First-principles data

2H-GaAs | OFR2 | calculated widest gap near the Fermi level: 0.646 eV | calculated gap between filled and empty levels: 0.646 eV [experimental value: GaAs (phase not stated): band gap = 1.42 eV (crystalline material)]
ordered In0.75Al0.25Sb in Pm | HSEsol | calculated widest gap near the Fermi level: 0.657 eV | calculated gap between filled and empty levels: 0.657 eV
Sr6Sb3O2, (101) film, about 15 Å thick (on the ordered crystal's own axes), with S for the outermost O | DFT-HSE06 | density of states within about 0.2 eV of the Fermi level: 0.456 states/eV per atom
Nb1 Si1 Ti1 in P-62m, (10-10) surface plane, 11.7 Å thick film | mBEEF | density of states within about 0.2 eV of the Fermi level: 0.737 states/eV per atom
Al1 Co1 Cu1 Ru1 in F-43m | DFT-PBEsol | elastic constant C12: 183.1 GPa | elastic constant C44: 144.2 GPa | largest spin moment on one atom: 1.019 μB | Poisson's ratio (Hill average): 0.332
Al6 Cu3 Sr2 in P-62m, (10-10) surface plane, 13.4 Å thick film | DFT-PBEsol | density of states within about 0.2 eV of the Fermi level: 0.380 states/eV per atom
Co1 Ge2 La1, thin (001)-oriented layer, thickness ~8 Å, Fe replacing the outermost Co atoms | DFT-PBEsol | mean distance to the nearest neighbour: 2.562 Å | height between the outermost atoms: 6.599 Å | distance from a replaced site to the nearest atom of the rest of the film: 2.382 Å
Li1 Na1 O4 Se1 in I-4, (100) surface plane, 10.5 Å thick film | TASK | electron affinity: 1.73 eV
Ba2 Fe1 O6 Ti1 in Fm-3m | DFT-PBEsol | density of states within about 0.4 eV of the Fermi level: 0.347 states/eV per atom | spin polarisation near the Fermi level: -75.76 %
Au1 In1 N2 Sr2 in P4mm | DFT-r2SCAN | density of states within about 0.4 eV of the Fermi level: 0.672 states/eV per atom | energy of mixing from SrInN and SrAuN in the P4/nmm structure: -47.56 meV/atom
ordered MgS0.5Te0.5 in I-42d, (110) surface plane, 8.6 Å thick film | DFT-PBEsol | calculated band gap: 2.57 eV
tetragonal Ba2CoSi2O7 | DFT-HSE06 | lattice constant a: 8.234 Å | lattice constant c: 5.419 Å [experimental value: a = 8.171, c = 5.337 Å (293 K, diffraction)]
ordered AlP0.125As0.625Sb0.25 in Cm | DFT (LDA) | calculated widest gap near the Fermi level: 0.545 eV | calculated gap between filled and empty levels: 0.545 eV
Al2 O5 Si1 in Pnnm, substitutional hydrogen impurity at the oxygen site (H(O)) (site 4 of 4), site fraction 1/20 | r2SCAN+D3(BJ) | calculated widest gap near the Fermi level: 2.920 eV | calculated gap between filled and empty levels: 1.570 eV [experimental value: undoped Al2 O5 Si1 (andalusite, Pnnm): band gap = 9.2 eV (300 K, normal-incidence specular reflectance)]
Co3 Ni4 Pd1 in Pm, substitutional aluminum impurity at the cobalt site (Al(Co)) (next to 6 Co, 5 Ni and 1 Pd), site fraction 1/12 | DFT-PBEsol | density of states within about 0.4 eV of the Fermi level: 1.198 states/eV per atom | spin polarisation near the Fermi level: -65.91 % | net spin moment of the cell: 29.1 μB | largest spin moment on one atom: 1.800 μB
Sc3 Zr1 in P-6m2, (11-20) surface plane, 4.9 Å thick film | DFT (LDA) | work function: 3.22 eV